Calculated properties

PBEsol predicts that TaMg4Ca [P-6m2] (remark: doubtful: it includes the strain energy of another functional's geometry) has a formation energy per atom of 0.3 eV atom⁻¹.

PBEsol predicts that SnGeInSb3Te8 [Pm] has a formation energy per atom of -0.1 eV atom⁻¹.

r2SCAN predicts that a sheet of HfZrSn2Se8 has an effective mass of electrons of 0.60 mₑ.

PBEsol predicts that ordered LuSc0.5In0.5N2 [I-4m2] (biaxially strained by -0.75% in the (110) plane) has a computed Eg^dir of 0.489 eV.

PBE+U predicts that SnTiPb2O6 [Fm-3m] has a volume of 13 Å³ per atom.

PBEsol predicts that Ga4Sb3As [P-43m] (-1% uniaxial strain along [001]) has a density of states N(E) averaged over approximately EF ± 0.2 eV of 0.020 states/eV per atom, a strain energy of 0.541 meV per atom and a σ (uniaxial, tension positive) of -0.588 GPa.

LDA predicts that Zn4TeSe3 [P-43m] has a hole conductivity effective mass (directional harmonic mean) of 0.157 mₑ.

PET-MAD-S 1.6 (machine-learned potential) predicts that Rb2Mg2SbBi [P4mm] (+1% [001] uniaxial strain) has a lowest ω_opt(Γ) (< 0 if imaginary) of 59.56 cm^-1.

PBEsol gives AgAuNi2 [Pmm2] (-2% [100] uniaxial strain) a distance from silver to the furthest atom in its first coordination sphere of 2.727 Å and a ⟨ε⊥⟩ of 0.688 %.

PET-OMat-S (machine-learned potential) predicts that 2H-SiC (biaxially strained by +0.75% in the (0001) plane) has a volume of 11 Å³ per atom. In experiments on unstrained SiC (P63mc), the volume is 10.34 Å³/atom (diffraction).

PBEsol predicts that a 2D form of PbCl2 has a VBM depth below vacuum of 7.2 eV.

PET-MAD-S 1.6 (machine-learned potential) gives YP [P63/mmc] a volume of 28 Å³ per atom. Measurements on YP (Fm-3m) find a volume of 22.57 Å³/atom (diffraction).

LDA predicts that Cs2PtI6 [Fm-3m] (-2.4% biaxial strain in the (001) plane) has a computed Eg^dir of 0.243 eV. As measured, unstrained Cs2PtI6 (Fm-3m) has an optical gap of 1.3 eV (powder, UV-vis-NIR with integrating sphere).

PBEsol predicts that ordered Si0.5Sn0.5 [F-43m] has a crystallographic density Dx of 4.522 g/cc, a mean NN distance of 2.597 Å, a lattice parameter a of 5.996 Å and a smallest separation between any tin atom and another atom of 2.597 Å.

PBEsol gives β-Ga2Se3 [Cc] (-0.75% biaxial strain in the (001) plane) a strain energy of 0.903 meV per atom and an average in-plane normal stress (+ tensile, − compressive) of -0.621 GPa.

GLLB-SC gives ordered In0.25Ga0.25Al0.5N [Pm] a hole conductivity effective mass (directional harmonic mean) of 0.652 mₑ.

PET-OMAD-S (machine-learned potential) gives ordered AlP0.5As0.5 [Ima2] a bulk elastic modulus of 76 GPa.

SevenNet-l3i5 (machine-learned potential) gives HfV2CN2 [P3m1] a volume of 10 Å³ per atom.

GFN1-xTB (tight binding) predicts that ordered Ge0.25Si0.75 [C2] has a volume of 21 Å³ per atom.

PBE gives Pd2Si [Fm-3m] a volume of 16 Å³ per atom. Experiment gives Pd2Si (P-62m) a volume of 13.94 Å³/atom (diffraction).

PBEsol predicts that SnSi2O6 [C222] (-1.2% uniaxial strain along [010]) has a volume of 16 Å³ per atom.

PBE gives ZrSi3O8 [P2/m] a lattice parameter a of 4.380 Å, a b-axis length of 2.831 Å, a c lattice constant of 8.935 Å, a crystallographic density Dx of 4.549 g/cc, a mean NN distance of 1.835 Å and an angle β between the conventional lattice vectors a and c of 90.20 deg.

MACE-MPA-0 (machine-learned potential) gives PbMg4P2Sb2 [P4/mmm] a formation energy per atom of -0.2 eV atom⁻¹.

LDA predicts that a 2D form of ordered In0.5Ga0.5S0.5Se0.5 (biaxially strained in plane by -1.5%) (remark: doubtful) has an electron affinity χ of 4.3 eV.